{"formula": "InN", "case": "+3% shear strain between [1-100] and [0001]", "xc": "HSE06", "computed energy gap [eV]": 0.64, "measured": "unstrained InN (P63mc): band gap 0.7 eV (photoluminescence)"}
{"formula": "KAlSi", "sg": "P63/mmc", "xc": "PET-OMat-S+D3(BJ) (machine-learned potential)", "heat of formation [eV atom⁻¹]": -0.01}
{"formula": "GaBP2", "sg": "P3m1, trigonal", "case": "+0.8% biaxial strain in the (10-10) plane", "xc": "PBEsol", "V/N [A^3/atom]": 15.7}
{"formula": "BeO2", "sg": "Pa-3", "xc": "LDA", "lowest q = 0 optical phonon frequency ν_opt (minus sign if imaginary) [cm^-1]": 382.8, "relative permittivity ε_r (electronic contribution, averaged over directions)": 3.795, "polarization-averaged long-wavelength refractive index": 1.948, "double refraction (n_e − n_o)": 0.000}